First-principles data

trigonal VMo₂S₃Se₃ (space group P3m1), using the NbMo₂S₃Se₃ cell parameters; PBE+D3(BJ); magnetic moment per atom: 0.08 μB/atom
monoclinic Li₂V₃O₄F₄ (space group Pm); r2SCAN meta-GGA; magnetic moment per atom: 0.39 μB/atom
tetragonal CuMnAs, under biaxial strain of -1.5% in the (001) plane; DFT (PBE); magnetic moment per atom: 0.00 μB/atom
FeCoB2 (space group I-4m2); DFT (PBEsol); magnetic moment per atom: 0.38 μB/atom
orthorhombic Mn₂SiB (space group Pmn2₁); DFT (PBEsol); magnetic moment per atom: 0.82 μB/atom
hexagonal MnS (space group P6₃/mmc), P = 10 GPa; HSE06 hybrid DFT; magnetic moment per atom: 0.00 μB/atom
tetragonal IrMn (space group P4/mmm), under biaxial strain of +1.2% in the (001) plane; DFT (PBEsol); magnetic moment per atom: 0.00 μB/atom
B2 VFe; DFT-LDA; magnetic moment per atom: 0.34 μB/atom [experiment: saturation moment per atom 0.41 μB (saturation magnetisation)]